Simulation summary

With HSE06, we obtain for ζ-V2O5 (#12) (temperature: 300) a lattice part of the thermal conductivity parallel to c at 300 K (Boltzmann transport theory, HSE06 hybrid DFT) of 3.64 W m⁻¹ K⁻¹. Measurements on V2O5 (Pmmn) find a thermal conductivity of 4.4 W/(m K) (298 K). With HSE06, we obtain for wurtzite ZnS (P63mc) (temperature: 300) a lattice part of the thermal conductivity parallel to c at 300 K (Boltzmann transport theory, HSE06 hybrid DFT) of 36.64 W m⁻¹ K⁻¹ and a relative increase in HSE06 κ_ph at T = 300 K with all elements monoisotopic of 9.1 %. Measurements on ZnS (phase not stated) find a thermal conductivity of 0.27 W/(cm K) (300 K, pulse method). With HSE06+D3, we obtain for WSeS (#187) (temperature: 300) a lattice part of the thermal conductivity parallel to c at 300 K (Boltzmann transport theory, HSE06 hybrid DFT) of 3.92 W m⁻¹ K⁻¹. With HSE06, we obtain for CuBe4CoO6 (P-3m1) (temperature: 300) a lattice part of the thermal conductivity parallel to c at 300 K (Boltzmann transport theory, HSE06 hybrid DFT) of 45.20 W m⁻¹ K⁻¹. Calculations on SrCu2O2 (I41/amd) (temperature: 300) with HSE06 yield a lattice part of the thermal conductivity parallel to c at 300 K (Boltzmann transport theory, HSE06 hybrid DFT) of 2.55 W m⁻¹ K⁻¹. Calculations on YBO3 (#167) (temperature: 300) with HSE06 yield a lattice part of the thermal conductivity parallel to c at 300 K (Boltzmann transport theory, HSE06 hybrid DFT) of 7.71 W m⁻¹ K⁻¹. Calculations on La4Ti3O12 (R-3) (temperature: 300) with HSE06 yield a lattice part of the thermal conductivity parallel to c at 300 K (Boltzmann transport theory, HSE06 hybrid DFT) of 2.35 W m⁻¹ K⁻¹. Calculations on HgW6O18 (#168) (temperature: 300) with HSE06 yield a lattice part of the thermal conductivity parallel to c at 300 K (Boltzmann transport theory, HSE06 hybrid DFT) of 8.83 W m⁻¹ K⁻¹. With HSE06, we obtain for TaBO4 (#141) (temperature: 300, grain: 20) a lattice part of the thermal conductivity parallel to c at 300 K (Boltzmann transport theory, HSE06 hybrid DFT) of 55.89 W m⁻¹ K⁻¹. With HSE06, we obtain for α-CsSb (temperature: 300) a lattice part of the thermal conductivity parallel to c at 300 K (Boltzmann transport theory, HSE06 hybrid DFT) of 0.19 W m⁻¹ K⁻¹. Calculations on ZnBeSe2 (P-4m2) (temperature: 300) with HSE06 yield a lattice part of the thermal conductivity parallel to c at 300 K (Boltzmann transport theory, HSE06 hybrid DFT) of 18.65 W m⁻¹ K⁻¹. With HSE06, we obtain for ZnHfN2 (#156) (temperature: 300) a lattice part of the thermal conductivity parallel to c at 300 K (Boltzmann transport theory, HSE06 hybrid DFT) of 8.25 W m⁻¹ K⁻¹. Calculations on BaNiO3 (#185) (temperature: 300) with HSE06 yield a lattice part of the thermal conductivity parallel to c at 300 K (Boltzmann transport theory, HSE06 hybrid DFT) of 39.14 W m⁻¹ K⁻¹. Calculations on MgZnS2 (P-4m2) (temperature: 300) with HSE06 yield a lattice part of the thermal conductivity parallel to c at 300 K (Boltzmann transport theory, HSE06 hybrid DFT) of 14.99 W m⁻¹ K⁻¹. With HSE06, we obtain for Cs2Li2HfO4 (C2/m) (temperature: 300) a lattice part of the thermal conductivity parallel to c at 300 K (Boltzmann transport theory, HSE06 hybrid DFT) of 0.69 W m⁻¹ K⁻¹. With HSE06, we obtain for zircon-type HfSiO4 (temperature: 300) a lattice part of the thermal conductivity parallel to c at 300 K (Boltzmann transport theory, HSE06 hybrid DFT) of 22.09 W m⁻¹ K⁻¹. As measured, HfSiO4 (I41/amd) has a thermal conductivity of 11 W/(m K) (polycrystal, 295 K). Calculations on LiBe2BO4 (#121) (temperature: 300) with HSE06 yield a lattice part of the thermal conductivity parallel to c at 300 K (Boltzmann transport theory, HSE06 hybrid DFT) of 92.08 W m⁻¹ K⁻¹. With HSE06, we obtain for ordered BeSe0.5S0.5 (#156) (temperature: 300) a lattice part of the thermal conductivity parallel to c at 300 K (Boltzmann transport theory, HSE06 hybrid DFT) of 55.75 W m⁻¹ K⁻¹. Calculations on BaFe3PtSb12 (R-3) (temperature: 300, grain: 50) with HSE06 yield a lattice part of the thermal conductivity parallel to c at 300 K (Boltzmann transport theory, HSE06 hybrid DFT) of 8.38 W m⁻¹ K⁻¹ and a κ_L/κ_L,bulk for a grain size of 50 nm (HSE06, 300 K) of 38 %. With HSE06, we obtain for LaLuSc2O6 (#26) (temperature: 300) a lattice part of the thermal conductivity parallel to c at 300 K (Boltzmann transport theory, HSE06 hybrid DFT) of 2.05 W m⁻¹ K⁻¹. Calculations on rhombohedral LaAlO3 (R-3c) (temperature: 300, grain: 20) with HSE06 yield a lattice part of the thermal conductivity parallel to c at 300 K (Boltzmann transport theory, HSE06 hybrid DFT) of 10.60 W m⁻¹ K⁻¹. In the lab, it shows a thermal conductivity of 9 W/(m K) (295 K). With HSE06, we obtain for SiSe2 (#122) (temperature: 300) a lattice part of the thermal conductivity parallel to c at 300 K (Boltzmann transport theory, HSE06 hybrid DFT) of 7.37 W m⁻¹ K⁻¹ and a relative increase in HSE06 κ_ph at T = 300 K with all elements monoisotopic of 4.7 %. With HSE06, we obtain for beta-VO(PO4) (temperature: 300) a lattice part of the thermal conductivity parallel to c at 300 K (Boltzmann transport theory, HSE06 hybrid DFT) of 2.55 W m⁻¹ K⁻¹. Calculations on MgGa3GeN5 (#20) (temperature: 300) with HSE06 yield a lattice part of the thermal conductivity parallel to c at 300 K (Boltzmann transport theory, HSE06 hybrid DFT) of 94.10 W m⁻¹ K⁻¹. With HSE06, we obtain for Al2(CN2)3 (#167) (temperature: 300) a lattice part of the thermal conductivity parallel to c at 300 K (Boltzmann transport theory, HSE06 hybrid DFT) of 17.12 W m⁻¹ K⁻¹. With HSE06, we obtain for ordered Ga0.75Al0.25N (#31) (temperature: 300) a lattice part of the thermal conductivity parallel to c at 300 K (Boltzmann transport theory, HSE06 hybrid DFT) of 138.46 W m⁻¹ K⁻¹. With HSE06, we obtain for Zn2AlTaN4 (#121) (temperature: 300) a lattice part of the thermal conductivity parallel to c at 300 K (Boltzmann transport theory, HSE06 hybrid DFT) of 41.88 W m⁻¹ K⁻¹. Calculations on Rb2Si4O9 (#2) (temperature: 300) with HSE06 yield a lattice part of the thermal conductivity parallel to c at 300 K (Boltzmann transport theory, HSE06 hybrid DFT) of 0.91 W m⁻¹ K⁻¹. Calculations on PtSiS (Pca21) (temperature: 300) with HSE06 yield a lattice part of the thermal conductivity parallel to c at 300 K (Boltzmann transport theory, HSE06 hybrid DFT) of 48.02 W m⁻¹ K⁻¹. With HSE06, we obtain for HfSnO4 (Cmmm) (temperature: 300) a lattice part of the thermal conductivity parallel to c at 300 K (Boltzmann transport theory, HSE06 hybrid DFT) of 47.67 W m⁻¹ K⁻¹. Calculations on Be2PoTe (P-4m2) (temperature: 300) with HSE06 yield a lattice part of the thermal conductivity parallel to c at 300 K (Boltzmann transport theory, HSE06 hybrid DFT) of 37.53 W m⁻¹ K⁻¹. With HSE06, we obtain for HgBe4TeSe3 (#156) (temperature: 300) a lattice part of the thermal conductivity parallel to c at 300 K (Boltzmann transport theory, HSE06 hybrid DFT) of 3.72 W m⁻¹ K⁻¹.